DFT results

Task: estimate the r2SCAN+U result for Li₂CrO₃ (Fddd, No. 70).
Answer: computed lowest direct bandgap 0.65 eV

Task: estimate the HSE06 result for Na₂SO₃ (P-3, No. 147).
Answer: computed lowest direct bandgap 6.65 eV

Q: What does HSEsol give for Cs₂SnI₂Cl₄ (I4/mmm, No. 139)?
A: The computed lowest direct bandgap is 2.38 eV, the computed band gap including spin-orbit coupling is 2.13 eV, the density is 4.08 g/cm3 and the energy above the convex hull of competing phases is 18 meV/atom.

Q: What does r2SCAN+U give for double perovskite NiMnIn₂O₆?
A: The computed lowest direct bandgap is 1.94 eV and the computed band gap including spin-orbit coupling is 1.78 eV.

Q: What does HSE06+D3 give for CdCl₂ (R-3m, No. 166)?
A: The computed lowest direct bandgap is 5.12 eV and the density is 4.16 g/cm3.
Experimentally, it has a band gap of 6.4 eV (single crystal, near-normal-incidence reflectance) and a density of 4.05 g/cm³ (hexagonal).

Task: estimate the HSE06 result for Ag2InGaTe2Se2 (Pc).
Answer: computed lowest direct bandgap 1.27 eV

Q: What does HSE06 give for LuAuSi (F-43m)?
A: The computed lowest direct bandgap is 1.38 eV.

Task: estimate the HSE06 result for Cu₂ZrTe₂Se (C2/m, No. 12).
Answer: computed lowest direct bandgap 0.90 eV